## Ti6AgHg (#200)
r2SCAN+rVV10 results
largest atomic moment: 0.36 μB
magnetisation: 0.00 T
size of the spin polarisation at Fermi level: 0.00 %
lead of parallel spins over the best other order: -6 meV per magnetic atom

## Al7Ta16NbO48 (#42)
r2SCAN meta-GGA results
remark: the magnetic order is undecided
largest atomic moment: 0.19 μB
magnetisation: 0.00 T
lead of parallel spins over the best other order: -7.4 meV per magnetic atom

## Ca2Nb3Ge4 (#92)
r2SCAN meta-GGA results
remark: the magnetic order is undecided
largest atomic moment: 0.24 μB
magnetisation: 0.04 T
size of the spin polarisation at Fermi level: 5 %
lead of parallel spins over the best other order: 3.4 meV per magnetic atom

## Cr3SbO6 (#13)
r2SCAN+U results
largest atomic moment: 2.41 μB
magnetisation: 0.00 T
lead of parallel spins over the best other order: -49 meV per magnetic atom

## Ba6Cm2Mo3O18 (R-3)
r2SCAN+U results
remark: the magnetic order is undecided
largest atomic moment: 6.23 μB
magnetisation: 0.36 T
lead of parallel spins over the best other order: 0.0 meV per magnetic atom

## Ag8MnGa7O8S8 (#1)
r2SCANh results
largest atomic moment: 3.39 μB
magnetisation: 0.08 T

## Co3B (I-4)
r2SCAN meta-GGA results
largest atomic moment: 1.77 μB
magnetisation: 1.43 T
size of the spin polarisation at Fermi level: 61 %
lead of parallel spins over the best other order: 80 meV per magnetic atom
lab value: Co3B (Fe3C type, Pnma): saturation moment per atom = 0.833 μB; Co3B (Pnma): ordered moment = 1.116 μB (for Co, saturation magnetization)

## Co2MnN3 (#9)
r2SCAN meta-GGA results
largest atomic moment: 1.87 μB
magnetisation: 0.00 T
size of the spin polarisation at Fermi level: 0.00 %

## Bi3Pd3O11 (#201)
r2SCAN meta-GGA results
remark: the magnetic order is undecided
largest atomic moment: 0.08 μB
magnetisation: 0.05 T
size of the spin polarisation at Fermi level: 25 %

## AgNb2O6 (Immm)
r2SCAN meta-GGA results
largest atomic moment: 0.42 μB
magnetisation: 0.00 T
lead of parallel spins over the best other order: -25 meV per magnetic atom

## CuSi2O5 (#62)
r2SCAN+U+rVV10 results
remark: the magnetic order is undecided
largest atomic moment: 0.76 μB
magnetisation: 0.13 T
lead of parallel spins over the best other order: 0.0 meV per magnetic atom

## Ca2Ti4O7 (I4/mmm)
r2SCAN meta-GGA results
remark: the magnetic order is undecided
largest atomic moment: 0.23 μB
magnetisation: 0.07 T
size of the spin polarisation at Fermi level: 28 %
lead of parallel spins over the best other order: 0.0 meV per magnetic atom

## Mn3Si2O(PO4)6 (R-3c)
r2SCAN+U results
largest atomic moment: 2.58 μB
magnetisation: 0.00 T
lead of parallel spins over the best other order: -7 meV per magnetic atom

## RbCoO2 (#122)
HSE06 hybrid DFT results
largest atomic moment: 2.84 μB
magnetisation: 0.00 T
lead of parallel spins over the best other order: -271.5 meV per magnetic atom

## olivine-type CaMnGeO4
r2SCAN+U results
largest atomic moment: 4.17 μB
magnetisation: 0.00 T
lead of parallel spins over the best other order: -7 meV per magnetic atom

## Mn5CdSb3 (P4/nmm)
r2SCAN meta-GGA results
remark: the magnetic order is undecided
largest atomic moment: 4.29 μB
magnetisation: 0.14 T
size of the spin polarisation at Fermi level: 12 %
lead of parallel spins over the best other order: -92 meV per magnetic atom

## Sr2CoTaO6 (#8)
r2SCAN meta-GGA results
largest atomic moment: 2.81 μB
magnetisation: 0.00 T

## La2CeYTi2O10 (Pm)
r2SCAN meta-GGA results
remark: the magnetic order is undecided
largest atomic moment: 0.90 μB
magnetisation: 0.00 T

## Ba15EuNi16O32 (Pm)
r2SCAN+U results
remark: the magnetic order is undecided
largest atomic moment: 6.66 μB
magnetisation: 0.08 T
lead of parallel spins over the best other order: 0.0 meV per magnetic atom

## Cu5MnSe4 (#74)
r2SCAN meta-GGA results
largest atomic moment: 4.10 μB
magnetisation: 0.25 T
size of the spin polarisation at Fermi level: 98 %
lead of parallel spins over the best other order: 39 meV per magnetic atom

## Ba5Cu2Cr2O7Te2 (I4/mmm)
r2SCAN meta-GGA results
largest atomic moment: 2.27 μB
magnetisation: 0.00 T
lead of parallel spins over the best other order: -2 meV per magnetic atom

## Ta3Fe5Be2 (#127)
r2SCAN meta-GGA results
largest atomic moment: 1.61 μB
magnetisation: 0.08 T
size of the spin polarisation at Fermi level: 4 %
lead of parallel spins over the best other order: -40 meV per magnetic atom

## TiBrCl (#160)
HSE06+D3 results
remark: the magnetic order is undecided
largest atomic moment: 1.50 μB
magnetisation: 0.00 T
lead of parallel spins over the best other order: -44.6 meV per magnetic atom

## NiMnAl2O6 (#146)
r2SCAN+U results
largest atomic moment: 2.59 μB
magnetisation: 0.13 T
lead of parallel spins over the best other order: -43 meV per magnetic atom

## K6YZr4Se10 (#160)
r2SCAN+rVV10 results
remark: the magnetic order is undecided
largest atomic moment: 0.23 μB
magnetisation: 0.02 T
size of the spin polarisation at Fermi level: 12 %

## LiMg7GeV15O32 (#146)
r2SCAN+U results
largest atomic moment: 1.51 μB
magnetisation: 0.00 T
lead of parallel spins over the best other order: -20 meV per magnetic atom

## CoGeO4 (#65)
r2SCAN meta-GGA results
largest atomic moment: 0.55 μB
magnetisation: 0.22 T
size of the spin polarisation at Fermi level: 100 %
lead of parallel spins over the best other order: 6 meV per magnetic atom

## RbPuCl6 (P-31c)
r2SCAN+U results
largest atomic moment: 3.29 μB
magnetisation: 0.00 T
lead of parallel spins over the best other order: -1 meV per magnetic atom

## FePt2Hg (#123)
r2SCAN meta-GGA results
largest atomic moment: 3.43 μB
magnetisation: 0.00 T
size of the spin polarisation at Fermi level: 0.00 %
lead of parallel spins over the best other order: -17 meV per magnetic atom

## MnFeRhSb2(PO4)6 (#146)
r2SCAN+U results
largest atomic moment: 4.41 μB
magnetisation: 0.00 T
lead of parallel spins over the best other order: -3 meV per magnetic atom

## quaternary Heusler MnCoNiSn
r2SCAN meta-GGA results
largest atomic moment: 3.79 μB
magnetisation: 1.26 T
size of the spin polarisation at Fermi level: 40 %
lead of parallel spins over the best other order: 103 meV per magnetic atom
lab value: saturation moment per atom = 1.2 μB (5 K, magnetisation isotherm to 50 kOe)

## BaMgSb (#129)
r2SCAN meta-GGA results
largest atomic moment: 0.27 μB
magnetisation: 0.11 T
size of the spin polarisation at Fermi level: 67 %